DFT results

rhombohedral MgCr4Te8 (R-3m); MACE-MPA-0 (machine-learned potential); energy of formation -0.30 eV per atom
hexagonal Mg3Au (P63/mmc), -0.8% biaxial strain in the (0001) plane; DFT (PBEsol); volume 19.6 Å³ per atom [measured: unstrained Mg3Au (P63/mmc): volume 19.72 Å³/atom (diffraction)]
hexagonal NbTi3O8 (P63mc); DFT (PBEsol); volume 11.6 Å³ per atom
ZrSeTe, sheet, -2% biaxial strain in its plane; DFT (PBEsol); density of states within about 0.2 eV of the Fermi level 0.298 states/eV per atom
rhombohedral Li7SbO6 (R3), +3.6% shear strain between [1-100] and [11-20]; PET-OMAD-S+D3(BJ) (machine-learned potential); energy relative to the unstrained cell 1.966 meV/atom; shear stress 1.904 GPa
trigonal Si2CGe (P3m1); DFT (r2SCAN); density of states within about 0.2 eV of the Fermi level 0.162 states/eV per atom
tetragonal VSbO3 (P4mm); rev-vdW-DF2 (remark: not the ground state); energy of formation -1.79 eV per atom
tetragonal HfTi2Si2 (I4/mmm), -2.4% biaxial strain in the (110) plane; DFT (PBE); strain normal to the (110) plane 2.023 %